According to HSE06, ordered InSb$_{0.5}$As$_{0.5}$ (I$\bar{4}$2d, No. 122) has a calculated minimum direct energy gap of 0.32 eV. When InSb0.5As0.5 (alloy, zinc blende, F-43m) is measured, the band gap is 0.11 eV (film, 5 K, magneto-infrared transmission). According to r2SCAN, from the elastic constants, YbTe (Fm-3m) has a polycrystalline longitudinal sound velocity of 3.22 km/s, a transverse elastic wave velocity v$_{t}$ of the polycrystalline material of 1.96 km/s and a θ$_{D}$ from the elastic constants C$_{ij}$ of 202 K. According to r2SCAN+rVV10, Reuss's bound at 300 K, Sb$_{3}$Te$_{2}$ (R$\bar{3}$m, No. 166) has a bulk modulus in the Reuss approximation at T = 300 K from the r2SCAN meta-GGA of 35.9 GPa. According to r2SCAN with independent particles and G0W0's gap, at long wavelengths, Mg3HgTe4 (P-43m) has a Δn(ω→0) in the IPA of 0.000 and an index of refraction n(λ → ∞) at the independent-particle level of 2.39. At the r2SCAN+U level, BiMg$_{2}$FeO$_{6}$ (R3, No. 146) shows an atomic volume of 11.2 Å^3/atom. According to r2SCAN+U with the gap of HSE06, with independent particles, NaCrW$_{2}$O$_{8}$ (P2/c, No. 13) has a k$_{film}$(248 nm) of 0.40 and a refractive index n of the film at 248 nm of 2.86. According to r2SCAN+rVV10, Cs$_{2}$AgZn$_{2}$ (R$\bar{3}$m, No. 166) has an E$_{f}$ of 0.02 eV atom⁻¹. According to Boltzmann equation in r2SCAN+rVV10, Mg2ZnS3 (Cc) has a max/min LTC anisotropy at 300 K (DFT-r2SCAN + BTE) of 1.23, a minimum over directions of the lattice thermal conductivity (LTC) at 300 K using r²SCAN with a dispersion correction of 11.3 W/(m·K), a r2SCAN BTE mode-averaged phonon linewidth normalized by frequency at 300 K of 0.91 % and a mean κ$_{lat}$ at T = 300 K obtained by solving the phonon Boltzmann equation with r2SCAN force constants of 12.70 W/(m·K). According to PBEsol, Sc3As2S (Immm) has an atomic volume of 18.9 Å^3/atom. According to r2SCAN, Pa$_{2}$Os$_{6}$B (Fm$\bar{3}$m, No. 225) has a magnetic moment per atom of 0.00 μB/atom. At the r2SCAN level, BaZnSb$_{2}$(105) (I4/mmm, No. 139) shows a surface energy of 0.43 J/m2. According to HSE06, on the structure from r2SCAN, pyrochlore Cd$_{2}$Sb$_{2}$O$_{7}$ has an ε$_{∞}$ (HSE06) of 3.98. According to r2SCAN, SrAg$_{4}$Cd(130) (Cmmm, No. 65) has a WF of 3.60 eV. At the r2SCAN+rVV10 level, In$_{4}$Sb$_{3}$Se(103) (I$\bar{4}$2m, No. 121) shows a WF of 4.19 eV. At the r2SCAN level, AgZn2AlTe4 (I-42m) shows a κ$_{L}$ along the highest-κ direction at 300 K (r2SCAN, BTE) of 4.66 W/(m·K). At the G₀W₀@r2SCAN level, bunsenite (NiO) (start: r²SCAN) shows a r2SCAN+G0W0 band gap of 3.66 eV, a spin-conserving E$_{g}$^dir (G0W0/r²SCAN) of 4.00 eV, a splitting between majority- and minority-spin conduction band minima in r²SCAN-based G0W0 of 0.00 eV and a valence band edge spin splitting (G0W0 on r2SCAN) of 0.00 eV. In experiments on it, the band gap is 4.3 eV (rocksalt (cubic)).